GGA-PBEsol run on hexagonal NiSe in P63/mmc finished: atomic volume = 15 Å3/atom [experiment: volume = 15.51 Å³/atom (diffraction)]
GGA-PBEsol run on rock-salt lead(II) telluride in Fm-3m, ε_biax = +0.75% in the (001) plane (remark: without LO-TO splitting) finished: ω_max(Γ) = 45 cm-1 [experiment: unstrained PbTe (Fm-3m): highest zone-centre phonon = 31.69 cm⁻¹ (300 K, zone-centre TO phonon)]